First-principles data

crystal	space group	system	experiment	method	remark	result
Sc6TeSe5	P3m1	-	-	PET-OMat-S (machine-learned potential)	doubtful: it includes the strain energy of another functional's geometry	energy of formation -1.36 eV per atom
PtMoS4	P2/m	-	-	vdW-DF-cx	-	volume 18.2 Å³ per atom
ZnSnN2	R3m	+2.25% biaxial strain in the (11-20) plane	-	SevenNet-0 (machine-learned potential)	-	volume 14.5 Å³ per atom
Nb2Zr2N3	I4/mmm	+2.4% uniaxial strain along [110]	-	PET-OMat-S (machine-learned potential)	-	energy relative to the unstrained cell 5.808 meV/atom; uniaxial stress, positive in tension 5.829 GPa
Mn4Ir3RhSi4	Pm	-	-	PET-OMat-S (machine-learned potential)	-	shear modulus (Hill average) 69.05 GPa; Young's modulus (Hill average) 180.0 GPa
BaNi2As2	C2/m	-	band gap = 0 eV (a metal, no gap)	MS2	-	calculated band gap 0.00 eV
HfZr3O8	C2/m	at 16 GPa	-	DFT-LDA	-	volume 9.9 Å³ per atom
TaNbC2	R-3m	+1.2% biaxial strain in the (0001) plane	-	DFT (PBE)	-	lattice constant a 3.206 Å; lattice constant c 15.40 Å; density 10.82 g/cm³; mean distance to the nearest neighbour 2.247 Å; shortest distance from Ta to its first shell of neighbours 2.242 Å; longest distance from Ta to its first shell of neighbours 2.242 Å
Pt2Ge	Pnma	-	-	DFT (PBEsol)	-	density 16.72 g/cm³; mean distance to the nearest neighbour 2.453 Å; lattice constant a 6.723 Å; lattice constant b 3.397 Å; lattice constant c 8.049 Å; mean distance from the Pt site to its 13 nearest neighbours 2.895 Å
MgSnO2	R-3m	-	-	DFT (PBE)	-	volume 13.4 Å³ per atom
Ga2TeSe	-	sheet	-	revPBE	doubtful	electron affinity 4.21 eV
MnBiSbTe4	-	sheet, +3.6% biaxial strain in its plane	-	PBE+U	-	ionization potential 4.98 eV
ilmenite-type MgMnO3	-	-	-	PBEsol+U	-	net moment 0.00 μB per atom
RuIrCo	P3m1	-2.25% biaxial strain in the (0001) plane	-	DFT (PBEsol)	-	strain normal to the (0001) plane 1.053 %
GaAl7P8	Pm	-	-	optB88-vdW	-	hole mass (harmonic mean over directions) 0.424 m_e
HfNb3Si4	Pmm2	-	-	PET-OMAD-S (machine-learned potential)	-	energy of formation -0.46 eV per atom
GaBiAl2O6	Pm	-	-	r2SCAN meta-GGA	-	calculated band gap 2.69 eV
WSe2	-	freestanding sheet	-	DFT (PBEsol)	-	lowest optical phonon at the zone centre (negative if imaginary) 173.3 cm⁻¹
rock-salt CrN	-	-	ordered moment = 2.4 μB (for Cr, in the orthorhombic phase below the Néel point, by neutron diffraction)	PW91	not the ground state	density of states within about 0.2 eV of the Fermi level 1.219 states/eV per atom; mean Fermi velocity 2.316 10⁵ m/s; spin polarisation near the Fermi level 63.36 %; largest spin moment on one atom 1.974 μB
chalcopyrite ZnSnSb2	-	at 1 GPa	-	optB88-vdW	without LO-TO splitting	top optical phonon 216 cm⁻¹
1T-SnSe2	P-3m1	-	-	optB88-vdW	-	elastic constant C33 27.68 GPa; elastic constant C44 8.83 GPa; Poisson's ratio (Hill average) 0.272
Na2MnZnSb2	P-4m2	+2% biaxial strain in the (001) plane	-	SevenNet-0 (machine-learned potential)	-	energy relative to the unstrained cell 2.162 meV/atom; mean in-plane stress, positive in tension 0.639 GPa
Cs2Pb2Br3I3	Pmmm	-	Cs2Pb2Br3I3 (alloy, Pnma): band gap = 2.17 eV (film, 295 K, optical absorption)	DFT (PBE)	-	calculated smallest direct gap 1.391 eV
Ga2Al5As7	C2	-	-	PET-OMat-S+D3(BJ) (machine-learned potential)	-	volume 22.8 Å³ per atom
LaBiAl2O6	P-3m1	-	-	SevenNet-0 (machine-learned potential)	-	energy of formation -2.54 eV per atom
FePt2Ni	P2/m	-	-	PET-OMat-S (machine-learned potential)	-	shear modulus (Hill average) 92.62 GPa; Young's modulus (Hill average) 227.6 GPa; Poisson's ratio (Hill average) 0.229; longitudinal speed of sound in a polycrystal 4.161 km/s; transverse speed of sound in a polycrystal 2.468 km/s; elastic Debye temperature 339.4 K
SnSiO4	C2	-	-	DFT (PBE)	-	volume 18.4 Å³ per atom
RbMgNdHg	F-43m	-	-	DFT (PBEsol)	not the ground state; doubtful: the cells may be in different spin or electronic states, so their differences needn't come from the stated change	density of states within about 0.2 eV of the Fermi level 5.101 states/eV per atom; mean Fermi velocity 0.678 10⁵ m/s; spin polarisation near the Fermi level 80.40 %; largest spin moment on one atom 3.360 μB
In2NCl	-	freestanding sheet	-	PBEsol+D3(BJ)	-	mean electron mass 0.17 electron masses
HgZnSSe	R3m	-	-	Stillinger-Weber (force field)	-	volume 24.0 Å³ per atom
PdAu4Cu3Sn4	C2/m	-	-	SevenNet-0 (machine-learned potential)	-	volume 19.1 Å³ per atom
CsNiI3	P6_3/mmc	-	-	r2SCAN meta-GGA	-	largest spin moment on one atom 1.413 μB